Calculations on Pt₅PdZn₄ (space group P4/mmm) with r2SCAN yield an atomic volume of 14.4 Å³ per atom.

With vdW-DF, we obtain for RuIr3 (space group Pm-3m) an atomic volume of 14.8 Å³ per atom.

With MACE-MPA-0 (machine-learned potential), we obtain for Sc₂AlN₃ (space group Cm) an atomic volume of 12.4 Å³ per atom.

With HSE06+D3, we obtain for C12H12N2S2 (space group P-1) (at 3 GPa) an atomic volume of 8.9 Å³ per atom.

Calculations on MgSc₂Ir (space group P4/mmm) with OFR2 yield an atomic volume of 20.0 Å³ per atom.

With HSE06, we obtain for W₅TiNi₂ (space group P4̄m2) an atomic volume of 14.5 Å³ per atom.

Calculations on hexagonal Al₄SiC₄ (-2% [0001] uniaxial strain) with r2SCAN yield an atomic volume of 11.0 Å³ per atom. Experiment gives unstrained Al4SiC4 (P63mc) a volume of 11.20 Å³/atom (298 K, diffraction).

With PET-OMAD-S (machine-learned potential), we obtain for CrMn₃Ni₂ (space group Amm2) (at 4 GPa) an atomic volume of 10.2 Å³ per atom.